Computed values

CdZnSe2 in Cm, monoclinic was studied in PBEsol (remark: without LO-TO splitting), where its ω_max(Γ) equals 215 cm^-1.
Within v2-sregTM, ZrAuPb in P-6m2 (on the lattice of ZrAuGa) is found to have a DOS within ~0.4 eV of E_F of 0.537 states/eV per atom.
Within BEEF-vdW, Cs2Au2Zn2TeSe3 in Cm, monoclinic is found to have a ΔE_f of -0.7 eV/atom.
Within HSE12, SrZn2Ge2 in P-3m1 (on the lattice of SrSn2Ge2) is found to have a calculated VBM–CBM gap of 0.0 eV. In the lab, unstrained SrZn2Ge2 (I4/mmm) shows a band gap of 0 eV (metallic, no gap).
Within HSE06, La2IrAg in P4/mmm, tetragonal (remark: without LO-TO splitting) is found to have an ω_max(Γ) of 151 cm^-1.
Be2Zn3S5 in R3m, rhombohedral was studied in PET-MAD-S 1.6 (machine-learned potential), where its bulk modulus K equals 82 GPa.
C (carbon) in R-3m, rhombohedral (uniaxial strain ε = +3.6% along [0001]) was studied in vdW-DF-C09, where its calculated VBM–CBM gap equals 0.0 eV. Measurements on unstrained C (phase not stated) find a band gap of 5.47 eV (indirect).
Within PBEsol, MoRuNi2 in I-4m2 is found to have a ρ × λ (directional average) of 9.290 10⁻¹⁶ Ω m², an in-plane ρ_0 × λ (⊥ c) of 10.28 10⁻¹⁶ Ω m², a ρλ product along [001] of 7.793 10⁻¹⁶ Ω m², a ν_H of 0.323, a speed of sound (longitudinal, polycrystalline) of 6.370 km s⁻¹ and a transverse sound velocity v_t of the polycrystalline aggregate of 3.260 km s⁻¹.
Ca2Sn3O8 in C2/m, monoclinic was studied in PET-OMAD-S (machine-learned potential), where its cell volume per atom equals 14 Å^3/atom.
RhPdAs in F-43m, cubic (keeping the RhNiAs lattice) was studied in PBEsol, where its average distance from each atom to its closest neighbor equals 2.401 Å and its mean distance between the palladium site and the 4 closest atoms equals 2.401 Å.
GeSiO4 in Cmmm, orthorhombic (+2% biaxial strain in (001), no Poisson relaxation) was studied in r²SCANh, where its calculated minimum direct energy gap equals 4.512 eV.
LiICl2 in R-3m was studied in PET-OMat-S (machine-learned potential), where its ΔE_f equals -0.9 eV/atom.
SrScGa in P4/nmm was studied in GAM (remark: doubtful: it relaxed to a cell whose proportions differ from the given one's by over 8%), where its ΔE_f equals -0.1 eV/atom.
2H-CuAlO2 in P63/mmc (+1.6% biaxial strain in the (10-10) plane, other dimensions held) was studied in MACE-MPA-0 (machine-learned potential), where its wavenumber of the lowest-lying optical phonon at the Brillouin zone centre (negative if imaginary) equals 79.63 cm^-1.
ZrPd2Zn3 in P4mm, tetragonal was studied in PBEsol, where its cell volume per atom equals 15 Å^3/atom.
Ba2ZnCu in P4/mmm, tetragonal was studied in r²SCAN (remark: doubtful), where its average Fermi velocity equals 3.674 10⁵ m/s.
Pt2IrZn in Cmmm, orthorhombic (keeping the Pt2NiZn lattice) was studied in r²SCAN, where its DOS within ~0.2 eV of E_F equals 0.608 states/eV per atom, its average Fermi velocity equals 5.912 10⁵ m/s, its direction-averaged ω_p equals 7.615 eV and its ρ × λ (directional average) equals 6.370 10⁻¹⁶ Ω m².
Within SevenNet-l3i5 (machine-learned potential), CdZn4Se4Te in R3m is found to have a cell volume per atom of 26 Å^3/atom.
L10 NiFe (+2.4% shear, axes [001] and [100]) was studied in HSE06 (remark: doubtful: it relaxed to a cell whose proportions differ from the given one's by over 8%), where its net spin moment equals 2.1 μ_B/atom. Measurements on unstrained Fe0.5Ni0.5 (alloy, Fm-3m) find a saturation moment per atom of 1.69 μB (experimental value quoted from Swartzendruber et al.).
Pd2In3 in P-3m1 (-2.4% biaxial strain in the (0001) plane) was studied in SCAN, where its cell volume per atom equals 19 Å^3/atom.
Within PBEsol, GaAlB3N5 in R3m, rhombohedral is found to have a bulk modulus K of 271 GPa.
In4PAs3 in I-42m was studied in r²SCAN, where its ΔE_f equals -0.4 eV/atom.
GeSi7 in Cm, monoclinic ((001) biaxial strain, ε = -1.6%) was studied in LC-ωPBE, where its wavenumber of the lowest-lying optical phonon at the Brillouin zone centre (negative if imaginary) equals 105.1 cm^-1.
CsHg4P2As in P4/mmm, tetragonal was studied in SG4, where its elastic constant C44 equals 6.99 GPa, its ν_H equals 0.356, its speed of sound (longitudinal, polycrystalline) equals 2.070 km s⁻¹, its transverse sound velocity v_t of the polycrystalline aggregate equals 0.979 km s⁻¹ and its elastic Debye temperature θ_D equals 110.6 K.